Computed values

MGGAC predicts that orthorhombic InGa2Al2N5 [Imm2] (remark: doubtful) has a hole effective mass (harmonic mean over directions) of 0.637 mₑ.
HSE06 predicts that tetragonal SrMg2PtGe [I4mm] has a formation enthalpy of -0.69 eV per atom.
GGA-PBEsol predicts that cubic Gd3ScC [Pm-3m] (in the unit cell of Gd3ScO) has a ⟨d_NN⟩ of 2.613 Å and a ⟨d⟩ from the C site to its 6 NNs of 2.413 Å.
rVV10 gives monoclinic In2SiGeS6 [Cm] (remark: doubtful) a unit-cell edge length c of 10.39 Å.
Experimentally, unstrained ZnAl2Se4 (I-4) has a band gap of 3.52 eV (13 K, optical energy gap). mBJ gives tetragonal ZnAl2Se4 [I-42m] (biaxial ε_∥ = -2%, (110) plane) a calculated energy gap of 2.88 eV.
v2-sregTM gives rhombohedral Mo3PtSe8 [R-3] a calculated energy gap of 0.00 eV.
HSE06 predicts that hexagonal Zr2Se [P6_3/mmc] has a formation enthalpy of -1.05 eV per atom.
r²SCAN predicts that orthorhombic Ba2P [Pnnm] has a B_0 of 24 GPa.
r²SCAN predicts that tetragonal V5RhZn2 [P-4m2] has a formation enthalpy of -0.17 eV per atom.
HSE03 predicts that trigonal Al6P5As [P3m1] has a calculated direct band gap of 2.829 eV.
r²SCAN gives monoclinic Ba3SrAu2O4I2 [Cm] a cell parameter a of 20.84 Å, a lattice parameter b of 4.310 Å, a unit-cell edge length c of 7.483 Å, a ρ_calc of 6.029 g/cc, a ⟨d_NN⟩ of 2.435 Å and an angle β between the conventional lattice vectors a and c of 96.94 °.
HSEsol+SOC predicts that tetragonal Li3ReO4 [I-42m] (at 10 GPa) has a calculated direct band gap of 1.650 eV.
r²SCAN gives hexagonal Hf2Ta2Al3 [P6/mmm] an ab-plane electron-phonon resistivity at 300 K of 49.07 uOhm cm and an electron mean free path at 300 K of 4.250 nm.
PET-OMAD-S (machine-learned potential) predicts that tetragonal ZrTi2AgN [P4/mmm] has a shear modulus (VRH average) of 75.26 GPa, an E_Hill of 195.0 GPa, a C11 of 267.5 GPa, a C12 of 127.6 GPa, a C13 of 87.05 GPa and a C33 of 293.0 GPa.
SCAN predicts that orthorhombic HfTiNi2W2 [Imm2] (remark: doubtful: it includes the strain energy of another functional's geometry) has a formation enthalpy of -0.11 eV per atom.
MACE-MPA-0 (machine-learned potential) gives rhombohedral ZrTaC2 [R-3m] a volume per atom of 12.0 Å³ per atom.
r²SCAN predicts that orthorhombic ScNi4Al [Cmmm] has a cell parameter a of 4.803 Å, a lattice parameter b of 8.165 Å, a unit-cell edge length c of 3.977 Å, a ρ_calc of 6.532 g/cc, a ⟨d_NN⟩ of 2.437 Å and a mean separation ⟨d⟩ between aluminum and its 8 closest neighbors of 2.397 Å.
SCAN+rVV10 predicts that monoclinic OsTlOCl4 [C2/m] has an average DOS within approximately ±0.2 eV of the Fermi level of 0.412 states/eV per atom.
HSE06 predicts that ZrMoCo4 [F-43m] has a calculated energy gap of 0.00 eV.
PET-MAD-S 1.6 (machine-learned potential) predicts that NbAlW10 [P-1] has a shear modulus (VRH average) of 113.7 GPa, an E_Hill of 290.7 GPa, a Poisson's ratio (Hill) of 0.279, a polycrystalline longitudinal sound velocity of 4.681 km s⁻¹, a v_t (polycrystal) of 2.593 km s⁻¹ and a Debye temperature from elastic wave velocities of 341.1 K.
r2SCAN+D3(BJ) gives rhombohedral Sb4Se3 [R-3m] (uniaxial [1-100] strain of -2%) a lowest zone-center optical phonon frequency (negative if imaginary) of 25.35 cm^-1.
HSE06 predicts that CdAu2Sn [Fm-3m] has a volume per atom of 20.5 Å³ per atom.
When CdAl2Se4 (I-4) is measured, the band gap is 2.95 eV (single crystal, 295 K, transmittance and reflectance). HSE06 predicts that CdAl2Se4 [P-42m] has a calculated energy gap of 2.65 eV.
HSE06 predicts that cubic CoAlSb [F-43m] has a volume per atom of 16.3 Å³ per atom.